Q: What does DFT (r2SCAN) give for PdPtAgAl (space group P4mm)?
A: The computed band gap is 0.0 eV.

Q: What does hybrid DFT (HSE06) give for Sr5Ca3Mn3Ti5O24 (space group P1)?
A: The computed band gap is 2.3 eV.

Q: What does hybrid DFT (HSE06) give for TiIrP (space group P21/m)?
A: The computed band gap is 0.0 eV.

Task: estimate the DFT (r2SCAN) result for moëloite (Pb6Sb6S17).
Answer: computed band gap 1.2 eV

Q: What does hybrid DFT (HSE06) give for CrPS4 (space group C2/m)?
A: The computed band gap is 2.2 eV.
Measurements on it find an optical gap of 1.4 eV (optical absorption edge).

Task: estimate the DFT (r2SCAN) result for Sc8C3As2 (space group C2/m).
Answer: computed band gap 0.0 eV

Q: What does GW (G0W0 from r2SCAN) give for Zn2SnSiP4 (space group I-4)?
A: The computed band gap is 2.1 eV.

Task: estimate the hybrid DFT (HSE06) result for K2MnS3 (space group Cmcm).
Answer: computed band gap 0.0 eV

Task: estimate the hybrid DFT (HSE06) result for Cs6H5F (space group C2/m).
Answer: computed band gap 3.5 eV

Q: What does DFT (r2SCAN) give for Sc2Rh5InGe2 (space group P4/mbm)?
A: The computed band gap is 0.0 eV.

Q: What does r2SCAN+rVV10 give for C14H13N3O3S (space group P21)?
A: The computed band gap is 3.5 eV.

Q: What does hybrid DFT (HSE06) give for Li2MgRhO4 (space group P2/m)?
A: The computed band gap is 1.3 eV.